PbTi2O5 in Pmmn; hybrid DFT (HSE06); calculated Eg (direct) 3.98 eV; calculated SOC-corrected band gap 3.74 eV
spinel Sn3N4 in Fd-3m; hybrid DFT (HSE06); calculated Eg (direct) 1.77 eV; volumetric mass density 7.51 g/cm³; formation energy ΔEcp relative to the most competing phases 237 meV per atom [lab value: band gap = 1.55 eV (γ, spinel), density = 7.42 g/cm³ (γ, spinel)]
LiInSi2O6 clinopyroxene; hybrid DFT (HSE06); calculated Eg (direct) 5.82 eV; calculated SOC-corrected band gap 5.68 eV; volumetric mass density 4.02 g/cm³; formation energy ΔEcp relative to the most competing phases 5 meV per atom
Mn2VO5 in Pnma; hybrid DFT (HSE06); calculated Eg (direct) 2.71 eV; volumetric mass density 4.09 g/cm³; formation energy ΔEcp relative to the most competing phases 29 meV per atom
P4S4 in P21/c; hybrid DFT (HSE06); calculated Eg (direct) 2.85 eV
KNaSrNb6Cl18 in R3; hybrid DFT (HSE06); calculated Eg (direct) 1.59 eV; calculated SOC-corrected band gap 1.58 eV; volumetric mass density 3.34 g/cm³; formation energy ΔEcp relative to the most competing phases 9 meV per atom
Ag2ZrTeO6 in R-3; hybrid DFT (HSE06); calculated Eg (direct) 3.55 eV
TbZrO3Cl in C2/m; hybrid DFT (HSE06) (remark: 4f levels left out); calculated Eg (direct) 6.25 eV
Zn4SeS3 in R3m; hybrid DFT (HSE06); calculated Eg (direct) 2.78 eV; calculated SOC-corrected band gap 2.65 eV
Sr3BiN in P6_3/mmc; hybrid DFT (HSE06); calculated Eg (direct) 0.84 eV; calculated SOC-corrected band gap 0.53 eV [lab value: Sr3BiN (Pm-3m): optical gap = 0.89 eV (at an unstated temperature, by diffuse reflectance, on a powder), band gap = 0.89 eV (powder, diffuse reflectance)]
Ba2CdO3 in C2/c; hybrid DFT (HSE06); calculated Eg (direct) 3.46 eV; calculated SOC-corrected band gap 3.45 eV
Ba3Ti3O8 in Cmcm; hybrid DFT (HSE06); calculated Eg (direct) 1.43 eV; volumetric mass density 5.61 g/cm³; formation energy ΔEcp relative to the most competing phases 3 meV per atom